orthorhombic perovskite strontium molybdate(IV) (No. 74) by GGA-PBEsol => volume per atom 12.3 Å³ per atom
Nb$_4$Al$_3$ (No. 191) by GGA-PBEsol => bulk elastic modulus 166 GPa
MnCo$_3$Al$_2$ (No. 164), -1.5% uniaxial strain parallel to [0001] by r²SCAN => total magnetic moment per atom 0.73 μB/atom
TiC (P63/mmc), at 2 GPa by BLYP => density of states within about 0.2 eV of the Fermi energy 0.266 states/eV per atom, average electron speed at the Fermi level 4.007 10⁵ m/s
TiMnV4Mo2 (Pmmn), -0.8% biaxial strain in the (001) plane by GGA-PBEsol => volume per atom 13.5 Å³ per atom
In$_4$BNP$_4$ (No. 160), -2.4% uniaxial strain parallel to [0001] by r²SCAN => ΔE vs. the undeformed cell 6.239 meV/atom, stress along the uniaxial loading direction (positive for tension) -3.914 GPa
Fe$_3$CuSi$_4$ (No. 146) by r²SCAN => theoretical density 6.439 g/cc, average nearest-neighbor distance ⟨d$_{NN}$⟩ 2.283 Å, unit cell dimension a 6.272 Å, cell parameter along the c axis 7.797 Å, average nearest-neighbor distance at the 13-coordinate Cu site 2.556 Å
Mo3TiSe4Te4 (Pm) by rMS-RPBEl => density of states within about 0.4 eV of the Fermi energy 0.369 states/eV per atom
La$_2$Ir (No. 166) by GGA-PBEsol (remark: doubtful) => cell parameter along the c axis 16.80 Å
Fe (Fm-3m), spins parallel by GGA-PBEsol => total magnetic moment per atom 0.00 μB/atom [expt.: Fe (bcc, Im-3m): saturation moment per atom = 2.2 μB]
C3H6N10O3 (P1), at 8 GPa by r2SCAN+rVV10 (remark: doubtful) => average electron effective mass 4.39 mₑ
MnZr$_3$O (No. 63) by LDA => density of states within about 0.2 eV of the Fermi energy 0.700 states/eV per atom
Zr$_6$IrBiSb (No. 189) by r²SCAN => formation energy per atom -0.69 eV per atom
Mg$_3$Zn$_4$Si$_2$ (No. 189) by OFR2 => formation energy per atom -0.05 eV per atom
Sn$_3$SeTe$_2$ (No. 139) by GGA-PBEsol => lowest zone-center optical phonon frequency (negative if imaginary) -43.27 cm-1
Rb$_2$LiAgBr$_2$Cl$_2$ (No. 25) by r²SCAN => calculated electronic band gap 2.87 eV
RhNiSi$_3$Ge (No. 11) by PBEsol+DMFT => largest long-lived d-shell local moment in the paramagnetic state 0.044 Bohr magnetons, largest instantaneous d-shell magnetic moment 1.127 Bohr magnetons, quasiparticle mass renormalisation 1.037
WPd$_4$ (No. 166) by RPA@r2SCAN => formation energy per atom -0.01 eV per atom
Co$_2$AgCuAl$_6$ (No. 156) by LDA (remark: doubtful: it includes the strain energy of another functional's geometry) => formation energy per atom -0.35 eV per atom
Ta$_2$RuGe$_2$ (No. 127) by r²SCAN => formation energy per atom -0.24 eV per atom
Mn$_2$Ti$_2$CSi$_2$ (No. 139), with the lattice vectors of Mn$_2$Zr$_2$CSi$_2$ by PBEsol+SOC => density of states within about 0.2 eV of the Fermi energy 0.780 states/eV per atom, largest on-site spin moment 1.091 Bohr magnetons, maximum absolute local orbital moment 0.014 Bohr magnetons
Pt$_2$Ni$_3$Pb$_4$ (No. 156), -2.25% biaxial (0001) strain at constant perpendicular cell length by HSE06 => density of states within about 0.2 eV of the Fermi energy 0.358 states/eV per atom, ΔE vs. the undeformed cell 16.89 meV/atom, ⟨σ$_∥$⟩ (tension positive) -6.804 GPa
Cd$_2$Hg$_2$SSe$_3$ (No. 156) by GGA-PBEsol => volume per atom 27.8 Å³ per atom
CoIn6 (P4/mmm), +2% uniaxial strain along [100] by AM05 => density of states within about 0.2 eV of the Fermi energy 0.625 states/eV per atom
In$_7$AlN$_4$P$_4$ (No. 156) by LDA (remark: doubtful: it includes the strain energy of another functional's geometry) => formation energy per atom -0.17 eV per atom
C12H12O4 (C2/m), at 1.5 GPa by r2SCAN+D3(BJ) => unit cell dimension a 12.10 Å, b-axis length 5.981 Å, cell parameter along the c axis 6.096 Å, theoretical density 1.658 g/cc, average nearest-neighbor distance ⟨d$_{NN}$⟩ 1.148 Å, minimum distance from H to its nearest neighbors 1.080 Å [expt.: C12H12O4 (C2/m): a = 13.58, b = 6.437, c = 5.895 Å (single crystal, 293 K, single-crystal X-ray diffraction, on the paper's own axes)]
BiAs$_3$Se$_6$ (No. 11), +1.5% biaxial (001) strain at constant perpendicular cell length by GW (G0W0 from r2SCAN) => calculated minimum direct band gap 1.170 eV
LiGaGeSe$_4$ (No. 82) by MACE-MPA-0 (machine-learned potential) (remark: without LO-TO splitting) => highest phonon wavenumber at q = 0 (without LO–TO splitting) 292 cm-1
Ba$_4$N$_2$BrI (No. 166) by MACE-MPA-0 (machine-learned potential) => bulk elastic modulus 37 GPa
MnAu5 (Cmmm) by GGA-PBEsol => density of states within about 0.2 eV of the Fermi energy 0.384 states/eV per atom, spin polarisation of the electronic states near the Fermi level -24.50 %, largest on-site spin moment 3.986 Bohr magnetons
Sc$_4$CuZnGa$_2$ (No. 166) by PET-OMat-S (machine-learned potential) => modulus of rigidity (Hill average) 40.18 GPa, isotropic Young's modulus in the Voigt–Reuss–Hill (VRH) scheme 103.5 GPa, second-order elastic constant C$_{11}$ 155.3 GPa, second-order elastic constant C$_{12}$ 53.20 GPa, second-order elastic constant C$_{13}$ 35.24 GPa, second-order elastic constant C$_{33}$ 173.6 GPa
La2NiZnO6 (C2/m) by GGA-PBEsol => volume per atom 11.3 Å³ per atom